Calculated properties

When the lanthanum iron platinum germanide LaFePtGe2 (#119) (-3% (001) biaxial strain) is calculated with DFT (PBE), the net spin moment is 0.5 μB per atom. When Heusler MnNi2In (in the MnCu2In lattice) is calculated with DFT (PBE), the net spin moment is 1.1 μB per atom. In the lab, unstrained MnNi2In (Fm-3m) shows a saturation moment per atom of 1.085 μB (low-temperature magnetization). We ran DFT-LDA on the molybdenum vanadium sulfide MoVS4 (#187) and found that its net spin moment is 0.0 μB per atom. We ran BLYP+U on the manganese sulfide MnS (#36) (in the MnSe lattice) and found that its net spin moment is 0.0 μB per atom. When the barium europium cadmium oxide Ba2EuCd3O6 (#182) is calculated with PBE+U, the net spin moment is 0.6 μB per atom. We ran DFT (PBE) on the Fe-Co-Pd compound Fe3Co2Pd5 (#12) (-0.8% (100) biaxial strain) and found that its net spin moment is 1.4 μB per atom. We ran RPBE on the Mn-Fe-Pd compound MnFePd6 (#123) (-1.5% (001) biaxial strain) and found that its net spin moment is 1.1 μB per atom. When the strontium ruthenium iron oxide Sr2RuFeO6 (#123) is calculated with DFT (PBE), the net spin moment is 0.4 μB per atom. We ran rSCAN on hcp Ni (#194) (-1.5% (0001) biaxial strain) and found that its net spin moment is 0.7 μB per atom. Experimentally, unstrained Ni (fcc, Fm-3m) has a saturation moment per atom of 0.616 μB (ground state, T = 0). When the sodium manganese oxide NaMnO2 (#12) (in the NaNiO2 lattice) is calculated with DFT (PBE), the net spin moment is 1.0 μB per atom. When the europium manganese antimonide EuMnSb2 (#139) is calculated with DFT (PBE) (remark: not the ground state), the net spin moment is 2.6 μB per atom. We ran DFT-LDA on cubic perovskite CaFeO3 (#221) and found that its net spin moment is 0.6 μB per atom. We ran B3LYP on CdCl2-type NiCl2 (ε_biax = -4.5% in the (0001) plane, all other strains zero) and found that its net spin moment is 0.7 μB per atom. We ran DFT (PBE) on the lanthanum iron oxide LaFeO3 (#167) and found that its net spin moment is 0.6 μB per atom. Measurements on LaFeO3 (orthorhombic perovskite, Pnma) find a saturation moment per atom of 0.0088 μB (single crystal, in a saturating field, weak ferromagnetic moment of canted antiferromagnet). We ran DFT (PBE) on the strontium ruthenium tin oxide Sr3Ru2SnO9 (#123) (+2% (110) biaxial strain) and found that its net spin moment is 0.3 μB per atom. We ran revPBE on the vanadium tantalum niobium oxide VTa2NbO8 (#65) (-3% (010) biaxial strain) and found that its net spin moment is 0.2 μB per atom. When the sodium lanthanum iron oxide NaLa2FeO6 (#148) (+1% (11-20) biaxial strain) is calculated with LAK, the net spin moment is 0.3 μB per atom. When GeNiSi (F-43m) (on the lattice of CoNiSi) is calculated with WC, the net spin moment is 0.0 μB per atom. When ilmenite-type MnTiO3 (under uniaxial strain of +2% in the [0001] direction) is calculated with PW91, the net spin moment is 0.0 μB per atom. When the Pt-Ni compound PtNi2 (#71) (under uniaxial strain of -2% in the [100] direction) is calculated with DFT (PBEsol), the net spin moment is 0.6 μB per atom. We ran PBE+D3(BJ) on the molybdenum rhenium sulfide Mo3ReS8 (#187) (ε_biax = +2% in the (0001) plane, all other strains zero) and found that its net spin moment is 0.0 μB per atom. When La2RuGaO6 (I4/m) is calculated with DFT (PBE), the net spin moment is 0.1 μB per atom. We ran DFT (PBEsol) on the manganese cobalt boride MnCoB2 (#31) (under uniaxial strain of -0.5% in the [100] direction) and found that its net spin moment is 0.5 μB per atom. As measured, unstrained Co0.5Mn0.5B (alloy, Pnma) has a saturation moment per atom of 0.4245 μB (VSM). When the strontium iron chromium fluoride SrFeCrF7 (#15) is calculated with r2SCAN meta-GGA, the net spin moment is 0.0 μB per atom. When EuCd2Sb2 (P-3m1) (at 6 GPa) is calculated with LDA+U, the net spin moment is 1.4 μB per atom. Experiment gives EuCd2Sb2 (trigonal layered, CaAl2Si2 type, P-3m1) at ambient pressure a saturation moment per atom of 1.39 μB (single crystal, 1.8 K, SQUID magnetization). When the manganese nickel nitride Mn3NiN (#221) (uniaxial strain ∥ [001]: +1.5%, transverse dimensions constant) is calculated with DFT (PBE), the net spin moment is 1.5 μB per atom. When the hafnium vanadium tungsten phosphide Hf6V3W4P (#194) is calculated with DFT (PBE), the net spin moment is 0.2 μB per atom. When the iron carbide Fe3C (#62) (-2.4% (001) biaxial strain) is calculated with PW91, the net spin moment is 1.2 μB per atom. Experimentally, unstrained Fe3C (cementite, Pnma) has a saturation moment per atom of 1.2 μB (291 K, average per Fe atom at 18 C). We ran DFT (PBEsol) on MnNiP2S6 (#5) and found that its net spin moment is 0.3 μB per atom. We ran DFT (PBE) on CrMnCuGa (P4mm) (at 12 GPa) and found that its net spin moment is 0.0 μB per atom. When the vanadium tin sulfide VSnS4 (#156) (-0.5% (0001) biaxial strain) is calculated with PBE+D3(BJ), the net spin moment is 0.2 μB per atom. When Li5VP2O9 (#140) (ε_biax = +1% in the (100) plane, all other strains zero) is calculated with DFT (PBE), the net spin moment is 0.1 μB per atom.